{"formula": "In2K3Te4", "sg": "#1", "xc": "r²SCAN+rVV10", "density [g/cm³]": 3.99, "energy above competing phases [meV/atom]": 60, "cohesive energy [eV/atom]": 2.89}
{"formula": "InBi4Te7", "sg": "#164", "xc": "r²SCAN+rVV10", "shear modulus [GPa]": 16, "Young's modulus [GPa]": 41}
{"formula": "NbGdNaKO5", "sg": "#129", "xc": "r2SCAN", "volume [Å³ per atom]": 14.6}
{"formula": "Sb2S", "sg": "#11", "xc": "r²SCAN+rVV10", "bulk modulus [GPa]": 18}
{"formula": "V4HgO10", "sg": "#12", "xc": "r2SCAN", "remark": "the magnetic order is undecided", "largest atomic moment [μB]": 0.34, "magnetisation [T]": 0.06, "size of the spin polarisation at Fermi level [%]": 100, "lead of parallel spins over the best other order [meV per magnetic atom]": 0.0}
{"formula": "Ga2Co5Mn", "sg": "#123", "xc": "r2SCAN", "bulk modulus [GPa]": 183}
{"formula": "(101) Rh4La2Sb3 surface", "sg": "#64", "case": "slab: large", "xc": "RPBE", "adsorption energy of N by RPBE [eV]": -0.27, "adsorption energy of O by RPBE [eV]": -1.67, "adsorption energy of N less that of O by RPBE [eV]": 1.393}
{"formula": "Cu2SrO2", "sg": "#141", "xc": "HSE06", "calculated band gap [eV]": 3.18, "measured": "band gap = 3.2 eV (p-type)"}
{"formula": "ScTiN", "sg": "Pnma", "xc": "r2SCAN", "volume [Å³ per atom]": 14.2}
{"formula": "(112) Ga3Zr surface", "sg": "#139", "case": "sites: 2", "xc": "RPA, on RPBE's structures", "adsorption energy of CO in the RPA [eV]": -1.02}
{"formula": "chalcopyrite AlAgS2", "xc": "evGW0 from r²SCAN", "least direct gap by evGW0 [eV]": 3.64, "measured": "band gap = 3.13 eV (chalcopyrite)"}
{"formula": "Lu3P2S", "sg": "P-3m1", "xc": "r2SCAN", "energy of formation [eV per atom]": -1.96}
{"formula": "Al2GeSe", "sg": "#122", "xc": "r2SCAN", "electrons' distance to the next band at their edge [eV]": 0.06, "holes' least distance to the next band, among the states near their edge [eV]": 0.01, "hole mass in the lightest direction [mₑ]": 0.49, "hole mass in the heaviest direction [mₑ]": 0.76, "distance from the holes' edge to the other spin's [eV]": 0.00, "holes' distance to the next band at their edge [eV]": 0.43}
{"formula": "Mo2SeS3", "sg": "P3m1", "xc": "DD-r²SCANH with spin-orbit coupling", "calculated band gap [eV]": 1.14, "measured": "Mo2SeS3 (alloy, P63/mmc): optical gap = 1.79 eV (1 layer, photoluminescence)"}
{"formula": "AlSi31C32", "sg": "#215", "case": "non-spin-polarized", "xc": "r2SCAN", "density [g/cm³]": 3.21, "cohesive energy [eV/atom]": 6.39, "states at Fermi level [per eV per atom]": 0.149}
{"formula": "Zn2MgTe3", "sg": "#9", "xc": "DD-r²SCANH with spin-orbit coupling", "calculated band gap [eV]": 2.73}